Lattice constant a: calculated and measured

YbAgO2 (R-3m): calculated: r2SCAN 3.435 Å | lab: 3.372 Å (diffraction)
pyrochlore Gd2Sn2O7: calculated: PBEsol 10.45 Å; PBE 10.58 Å; PBE+U 10.59 Å | lab: 10.459 Å (powder X-ray diffraction); 10.46 Å (pyrochlore); 10.45 Å (pyrochlore, powder, quoted from literature)
CsMo3S3 (P63/m): calculated: r2SCAN 9.417 Å; PBEsol 9.234 Å | lab: 9.27 Å (Tl2Mo6Se6 type, powder, X-ray diffraction); 9.269 Å
Zr6CoSn2 (P-62m): calculated: r2SCAN 7.973 Å | lab: 7.973 Å (polycrystal, powder X-ray diffraction)
scacchite (MnCl2) (R-3m): calculated: LDA 3.542 Å; PBE0 3.714 Å; HSE06 3.715 Å; PBEsol 3.611 Å; PBE 3.698 Å | lab: 3.71 Å; 3.711 Å (scacchite, rhombohedral)
GaS (R-3m): calculated: r2SCAN+D3(BJ) 3.586 Å; HSE06+D3 3.592 Å; r2SCAN+rVV10 3.589 Å; rVV10 3.661 Å; PBE+D3(BJ) 3.601 Å | lab: 3.605 Å (3-layer polytype, powder X-ray diffraction)
BaRh2B2 (I4/mmm): calculated: r2SCAN 3.911 Å; PBE 3.928 Å | lab: 3.915 Å (diffraction)
SrHgPb (P63mc): calculated: r2SCAN 5.046 Å | lab: 4.995 Å (cell quoted from ICSD entry 602710)